Computed values

At the PBEsol0 level, PbFCl-type zirconium oxysulfide shows a computed electronic band gap of 2.26 eV.

At the HSEsol level, the (010) TiPtSi surface (Pnma) (9.5 Å film) shows a computed electronic band gap of 0.00 eV.

At the HSE06 hybrid DFT level, an ultrathin sheet of diphosphorus triselenide (P21/c) (1 layer) shows a computed electronic band gap of 2.69 eV.

According to DFT (PBEsol), Cs2NF (Imm2) has a computed electronic band gap of 0.00 eV.

At the HSE06@PBE level, the (11-20) surface of TlBiS2 (R-3m) (8.3 Å film) shows a computed electronic band gap of 2.19 eV. When bulk TlBiS2 (R-3m) is measured, the band gap is 0.4 eV.

At the HSE06 hybrid DFT level, an ultrathin sheet of BiSb3Se2Te4 (Cm) (2 layers) shows a computed electronic band gap of 0.65 eV.

At the HSE06@PBE level, K3AuGe4 (Pmmn) shows a computed electronic band gap of 1.19 eV.

According to DFT (PBE), In4AlGaAs2Sb4 (Cm) has a computed electronic band gap of 0.00 eV.

At the DFT-LDA level, an ultrathin sheet of Ge2Sb2S5 (P-3m1) (1 layer) shows a computed electronic band gap of 0.49 eV.

According to r2SCAN meta-GGA, ordered Hf0.5Ti0.5O2 (Pmmm) has a computed electronic band gap of 2.28 eV. In the lab, Hf0.5Ti0.5O2 (orthorhombic, Pbcn) shows an optical gap of 3.42 eV (film, as deposited, indirect allowed transition, XPS Hf:Ti 0.48:0.52, optical absorption).

According to PBE+D3(BJ), an ultrathin sheet of copper monoselenide (Pmmn) (3 layers) has a computed electronic band gap of 0.00 eV.

At the PBE+D3(BJ) level, an ultrathin sheet of Cd2AsI (P3m1) (1 layer) shows a computed electronic band gap of 0.34 eV.

According to DFT (PBEsol), the (11-20) ordered InP0.5Sb0.5 surface (P3m1) (17.8 Å film) has a computed electronic band gap of 0.20 eV.

According to LAK, Al3GaP2As2 (Pm) has a computed electronic band gap of 2.19 eV.

At the r2SCAN meta-GGA level, the (11-20) Al4PBi2Sb surface (P3m1) (4.3 Å film) shows a computed electronic band gap of 1.79 eV.

According to DFT (PBEsol), AlInGa6N8 (P1) (remark: doubtful: it relaxed to a cell whose proportions differ from the given one's by over 8%) has a computed electronic band gap of 1.68 eV.

At the PBEsol+D3(BJ) level, La8O8TeSSe2 (C2/m) shows a computed electronic band gap of 2.12 eV.

According to DFT (PBE), WMoSi4 (P21/m) has a computed electronic band gap of 0.00 eV.

At the HSE06 hybrid DFT level, Ca2Mg2CdO5 (Immm) shows a computed electronic band gap of 3.62 eV.

According to PBE0@PBE, the (001) B1 table salt surface (14.0 Å film) has a computed electronic band gap of 7.16 eV. Experimentally, bulk NaCl (rock-salt, Fm-3m) has a band gap of 8.5 eV (approximate).

According to HSE06@PBE, Cs2PdHgCl6 (I4/mmm) has a computed electronic band gap of 2.34 eV.

At the HSE06@PBE level, an ultrathin sheet of Bi3SbTe6 (Cm) (1 layer) shows a computed electronic band gap of 1.30 eV.

At the HSE06 hybrid DFT level, an ultrathin sheet of ordered GeSe0.75S0.25 shows a computed electronic band gap of 1.76 eV.

According to r2SCAN meta-GGA, the (100) rutile vanadium dioxide surface (13.7 Å film) has a computed electronic band gap of 0.00 eV. In the lab, bulk VO2 (P21/c) shows a band gap of 0.7 eV (300 K).

According to PBE0@PBE, the (10-11) surface of lonsdaleite (carbon) (8.7 Å film, hydrogen-capped) has a computed electronic band gap of 3.80 eV. Measurements on bulk C (diamond) find a band gap of 5.5 eV (indirect, CVD diamond, EELS).

At the BLYP level, the (111) copper surface (Fm-3m) (10.3 Å film) shows a computed electronic band gap of 0.00 eV. Experimentally, bulk Cu (Fm-3m) has a band gap of 0 eV (a metal, no gap).

At the HSE06@PBE level, the (11-20) surface of InGaPAs (R3m) (6.2 Å film) shows a computed electronic band gap of 1.11 eV.

At the DFT-LDA level, BaSrTi2O6 (Fm-3m) shows a computed electronic band gap of 1.76 eV. Experiment gives Ba0.5Sr0.5TiO3 (alloy, Pm-3m) an optical gap of 3.2 eV (film, spin-coated at 8000 rpm on Si, annealed at 850 C, Tauc plot from reflectance).

According to rVV10, a (10-10)-oriented film of PtPb (about 11 Å thick) has a computed electronic band gap of 0.00 eV.

According to DFT (PBEsol), Ge (P43212) has a computed electronic band gap of 0.24 eV.

According to DFT-LDA, the (111) vacancy-ordered double perovskite rubidium hexachlorotellurate surface (6.1 Å film) has a computed electronic band gap of 2.66 eV. When bulk Rb2TeCl6 (Fm-3m) is measured, the optical gap is 2.38 eV (300 K, diffuse reflectance).

According to HSE06 hybrid DFT, the (010) surface of orthorhombic CsPbBr3 (Pnma) (4.5 Å film) has a computed electronic band gap of 4.74 eV.